Q: What does DFT-r2SCAN give for orthorhombic SrPtO3 (No. 63)?
A: The volume per atom is 12 Å^3/atom.

Q: What does WC give for orthorhombic perovskite BaTiO3?
A: The volume per atom is 13 Å^3/atom.
Experiment gives it a volume of 12.87 Å³/atom (diffraction).

Task: estimate the DFT-r2SCAN result for hexagonal SnN (No. 189).
Answer: volume per atom 14 Å^3/atom

Q: What does DFT-HSE06 give for cubic ordered Ta0.75Nb0.25CoGe (No. 215) (uniaxial strain ∥ [110]: -0.5%)?
A: The volume per atom is 15 Å^3/atom.

Task: estimate the PET-OMAD-S (machine-learned potential) result for A15 Nb3Si (biaxially strained by +3% in the (001) plane).
Answer: volume per atom 17 Å^3/atom
In the lab, unstrained Nb3Si (Pm-3m) shows a volume of 18.79 Å³/atom (diffraction).

Q: What does PET-OMAD-S (machine-learned potential) give for tetragonal ordered In0.4Al0.6P0.2As0.8 (No. 119) (at p = 6 GPa)?
A: The volume per atom is 23 Å^3/atom.

Task: estimate the DFT-r2SCAN result for hexagonal KAuCl2 (No. 194).
Answer: volume per atom 38 Å^3/atom

Q: What does r2SCAN+D3(BJ) give for trigonal Sn2TiS2Se4 (No. 164)?
A: The volume per atom is 24 Å^3/atom.